formula	symmetry	lab value	functional	result
sillenite Bi₁₂GeO₂₀	-	optical gap 3.2 eV (sillenite, single crystal, approximate, uncertainty 0.5 eV)	HSE06 hybrid DFT	computed least direct gap 3.97 eV; computed band gap with spin-orbit coupling 3.28 eV
Se₃SnTh	Cmcm	-	HSE06 hybrid DFT	computed least direct gap 0.90 eV; computed band gap with spin-orbit coupling 0.82 eV
HfP₂S₆	P4₂/m	-	HSE06 hybrid DFT	computed least direct gap 3.08 eV; computed band gap with spin-orbit coupling 2.73 eV
ordered GeTe₀.₅Se₀.₅	R3m	-	HSE06 hybrid DFT	computed least direct gap 1.15 eV; computed band gap with spin-orbit coupling 0.55 eV
BaO₉Si₄	Pbcm	-	HSE06 hybrid DFT	computed least direct gap 6.73 eV; computed band gap with spin-orbit coupling 6.67 eV
AlO₄Ta	I4₁md	-	HSE06 hybrid DFT	computed least direct gap 4.31 eV
Hf₃MnSe₇	R3̄	-	HSE06 hybrid DFT	computed least direct gap 1.83 eV
HfSiTe₄	Cmc2₁	-	HSE06 hybrid DFT	computed least direct gap 0.74 eV; computed band gap with spin-orbit coupling 0.59 eV
Ag2Al2SeS3	C2	-	HSE06 hybrid DFT	computed least direct gap 2.95 eV; computed band gap with spin-orbit coupling 2.93 eV
MgO₄SiZn	Pnma	-	HSE06 hybrid DFT	computed least direct gap 5.59 eV; density 4.12 g/cm³; energy above competing phases 44 meV/atom
Ca(OH)2	P-3m1	-	HSE06 hybrid DFT	computed least direct gap 6.03 eV
Ag₂HgSe₃SiTe	Cm	-	HSE06 hybrid DFT	computed least direct gap 0.86 eV; computed band gap with spin-orbit coupling 0.79 eV
AgAuF₄	Cmc2₁	-	HSE06 hybrid DFT	computed least direct gap 2.83 eV; computed band gap with spin-orbit coupling 2.75 eV
cubic BP	-	BP (F-43m): smallest direct gap 4.25 eV (film, photo- and electroreflectance)	r²SCAN+rVV10	computed least direct gap 3.59 eV
KAl7Si2F30	R-3m	-	HSE06 hybrid DFT	computed least direct gap 9.30 eV
Cs4MgS3	P-1	-	HSE06 hybrid DFT	computed least direct gap 3.49 eV; computed band gap with spin-orbit coupling 3.44 eV
BeZnGe2As4	Pc	-	HSE06 hybrid DFT	computed least direct gap 1.32 eV; computed band gap with spin-orbit coupling 0.98 eV
CdH₆N₂O₆P₂	P3̄	-	HSE06 hybrid DFT	computed least direct gap 6.04 eV
FeSe2	P21/c	-	HSE06 hybrid DFT	computed least direct gap 1.89 eV
Cu2SiS3	P31	Cu2SiS3 (Cc): band gap 2.56 eV (powder)	HSE06 hybrid DFT	computed least direct gap 2.25 eV
HgSe₃Si	Pnma	-	HSE06 hybrid DFT	computed least direct gap 2.10 eV; computed band gap with spin-orbit coupling 2.10 eV
N₂PoZr₂	P2₁/m	-	HSE06 hybrid DFT	computed least direct gap 1.12 eV; computed band gap with spin-orbit coupling 0.47 eV
SSiTe	Cc	-	HSE06 hybrid DFT	computed least direct gap 2.84 eV; computed band gap with spin-orbit coupling 2.42 eV
Rb2PtS	Cmcm	-	HSE06 hybrid DFT	computed least direct gap 1.95 eV; computed band gap with spin-orbit coupling 1.69 eV; density 5.45 g/cm³; energy above competing phases 50 meV/atom